At the optB88-vdW level, CoLa2NiO6 (R-3) (remark: doubtful) shows a volume per atom of 11.5 Å^3/atom.
According to DFT (LDA), InSc2Zr (P4/mmm) has a volume per atom of 21.4 Å^3/atom.
At the r2SCAN+rVV10 level, Pb3Se5Zn2 (R3m) (under biaxial strain of +1% in the (0001) plane) shows a volume per atom of 27.4 Å^3/atom.
At the DFT-PBEsol level, TiPtCu2 (P4/mmm) shows a volume per atom of 13.4 Å^3/atom.
At the r2SCAN+D3(BJ) level, Br6MgTh (P-31m) shows a volume per atom of 34.5 Å^3/atom.
At the DFT-HSE06 level, monoclinic Ga2S3 (Cc) (-1.5% uniaxial strain along [010]) shows a volume per atom of 22.1 Å^3/atom. As measured, unstrained Ga2S3 (Cc) has a volume of 21.34 Å³/atom (294 K, diffraction).
At the PBEsol+D3 level, Br6PbRbTl (P312) (under biaxial strain of +0.75% in the (11-20) plane) (remark: doubtful: it relaxed to a cell whose proportions differ from the given one's by over 8%) shows a volume per atom of 35.9 Å^3/atom.
At the HSE12 level, MoN (P63/mmc) (+1.5% [0001] uniaxial strain) shows a volume per atom of 9.8 Å^3/atom. Experiment gives unstrained MoN (P63mc) a volume of 10.01 Å³/atom (diffraction).
At the DFT-HSE06 level, Ga2Y (P6/mmm) shows a volume per atom of 21.0 Å^3/atom. As measured, Ga2Y (P6/mmm) has a volume of 21.10 Å³/atom (diffraction).
At the DFT-PBEsol level, BeLi2SiTe4 (I-4) (at 4 GPa) shows a volume per atom of 24.3 Å^3/atom.
At the GFN1-xTB (tight binding) level, C2GeSi (P-4m2) (at 4 GPa) shows a volume per atom of 11.5 Å^3/atom.
According to PET-OMat-S (machine-learned potential), Al2GaN4Sc (Cmmm) (+1.2% [100] uniaxial strain) has a volume per atom of 9.7 Å^3/atom.
At the PET-OMat-S (machine-learned potential) level, C2Ge5Sn (Cmm2) (at 4 GPa) shows a volume per atom of 17.8 Å^3/atom.
At the DFT-PBEsol level, Br2Cl4InLiNa2 (P1) shows a volume per atom of 26.4 Å^3/atom.
At the rev-vdW-DF2 level, Se6Sn2Ti (C2/m) shows a volume per atom of 25.4 Å^3/atom.
At the DFT-r2SCAN level, antiperovskite BiMg3N (at 15 GPa) shows a volume per atom of 14.7 Å^3/atom.
At the DFT-r2SCAN level, Ag3Bi6Ni2Pt (R-3) (under biaxial strain of +0.5% in the (0001) plane) shows a volume per atom of 23.4 Å^3/atom.
At the PET-OMat-S (machine-learned potential) level, Cu2SnSb2 (R-3m) shows a volume per atom of 21.6 Å^3/atom.
At the r2SCAN+D3(BJ) level, InSbSe2Te (Cm) shows a volume per atom of 28.1 Å^3/atom.
At the PET-OMAD-S (machine-learned potential) level, Al4InN5 (Imm2) shows a volume per atom of 11.4 Å^3/atom.
According to WC, CMgZr3 (Pm-3m) has a volume per atom of 19.1 Å^3/atom.
According to DFT (LDA), Hf3NbNi2 (Fmm2) has a volume per atom of 16.2 Å^3/atom.
At the r2SCAN+SOC level, AgLaPt2Tl2 (Cccm) shows a volume per atom of 22.1 Å^3/atom.
According to DFT-PBEsol, CsLi2Sb (Pmmn) has a volume per atom of 30.8 Å^3/atom.
At the PET-OMat-S (machine-learned potential) level, PbSn (R-3m) (-3% [1-100] uniaxial strain) shows a volume per atom of 39.7 Å^3/atom.
According to SG4, Al2AsIn3Sb4 (R3m) has a volume per atom of 30.9 Å^3/atom.
According to PET-OMat-S (machine-learned potential), Au2Ga2Sn (P-3m1) has a volume per atom of 22.0 Å^3/atom.
According to DFT-r2SCAN, Ag3F7Ti (R3m) (+2% [11-20] uniaxial strain) has a volume per atom of 13.3 Å^3/atom.
At the DFT-r2SCAN level, BaHfV2O8 (P-3m1) shows a volume per atom of 16.6 Å^3/atom.
At the DFT-PBEsol level, AlGe2NiSr (I4mm) shows a volume per atom of 18.7 Å^3/atom.
According to DFT-r2SCAN, Al2Ga4InP7 (R3m) has a volume per atom of 21.1 Å^3/atom.
At the r2SCAN+rVV10 level, CuO (P42/mmc) (under biaxial strain of +4.5% in the (100) plane) shows a volume per atom of 11.2 Å^3/atom. Measurements on unstrained CuO (C2/c) find a volume of 10.13 Å³/atom (diffraction).